When ordered Mg₀.₅Cd₀.₅Sn₀.₅Ge₀.₅O₃ in #146 (+2% [11̄00] uniaxial strain, lateral dimensions fixed) is calculated with HSE06@PBE, the computed band gap is 2.99 eV.
When Ga₃AsSb₂ in #44 is calculated with DFT-PBEsol, the mass density is 5.509 g/cm3, the average nearest-neighbor distance ⟨dNN⟩ is 2.521 Å, the lattice parameter along the a axis is 4.224 Å, the b-axis lattice constant is 12.65 Å, the c-axis lattice parameter is 5.951 Å and the average distance from the Ga site to its 4 nearest neighbors is 2.584 Å.
We ran DFT-HSE06 on an ultrathin sheet of BiInBr₆ (biaxial strain ε∥ = +1.2%) and found that its computed Eg (direct) is 4.091 eV.
When P4As in I4/mmm is calculated with AM05, the volume is 17.3 Å3/atom.
When CaCdF₄ in #166 (under biaxial strain of +1.5% in the (101̄0) plane) is calculated with PET-OMat-S (machine-learned potential), the volume is 14.1 Å3/atom.
We ran r²SCAN+D3(BJ)-ATM on VNbSe₄ in #14 and found that its average DOS within approximately ±0.4 eV of the Fermi level is 0.431 states/eV per atom, its spin polarization ratio near the Fermi energy is 77.34 % and its largest local magnetic moment (spin contribution) is 1.826 Bohr magnetons.
We ran DFT-r2SCAN on PdAu₂In₃ in #65 (under biaxial strain of -3% in the (100) plane) (remark: doubtful) and found that its energy difference ΔE with respect to the unstrained lattice is 14.41 meV/atom.
When Ba₄FeNiO₈ in #7 (under biaxial strain of +1.5% in the (001) plane) is calculated with DFT-PBE, the largest local magnetic moment (spin contribution) is 2.578 Bohr magnetons, the energy difference ΔE with respect to the unstrained lattice is 1.011 meV/atom and the mean in-plane normal stress in the tension-positive convention is 0.999 GPa.
We ran HSE06@PBE on Zn₃SO₂ in #36 (under biaxial strain of +0.5% in the (001) plane) and found that its computed Eg (direct) is 2.651 eV.
We ran optB88-vdW on KCo₂In₉ in #191 and found that its volume is 24.1 Å3/atom. Measurements on it find a volume of 23.63 Å³/atom (293 K, diffraction).
We ran DFT-PBEsol on AuCu4In3 in P-6m2 (at 5 GPa) and found that its lattice parameter along the a axis is 2.923 Å, its c-axis lattice parameter is 17.55 Å, its mass density is 10.18 g/cm3, its average nearest-neighbor distance ⟨dNN⟩ is 2.590 Å and its average distance from the Cu site to its 3 nearest neighbors is 2.430 Å.
When ordered Si₀.₅Ge₂.₅N₄ in #6 (under biaxial strain of +0.75% in the (010) plane) is calculated with DFT (LDA) (remark: doubtful), the direction-averaged hole mass mh (harmonic mean) is 6.780 m0.
When ordered In₀.₅Ga₀.₅Te in #160 is calculated with r²SCAN+rVV10, the computed band gap is 0.50 eV.
When ordered TiS₁.₅Se₀.₅ in #156 (under biaxial strain of +1.5% in the (0001) plane) is calculated with rev-vdW-DF2, the lattice parameter along the a axis is 3.466 Å, the c-axis lattice parameter is 11.43 Å, the mass density is 3.783 g/cm3, the average nearest-neighbor distance ⟨dNN⟩ is 2.451 Å, the shortest Ti–neighbor distance in the first coordination shell is 2.409 Å and the longest Ti–neighbour distance in the first coordination sphere is 2.572 Å.
We ran r²SCAN+D3(BJ) on KNaGeAs₂ in #46 (remark: doubtful: it includes the strain energy of another functional's geometry) and found that its formation enthalpy is -0.43 eV per atom.
When CaLi₂ in #139 is calculated with PET-OMat-S (machine-learned potential), the lowest zone-center optical phonon frequency (negative if imaginary) is 162.1 cm-1.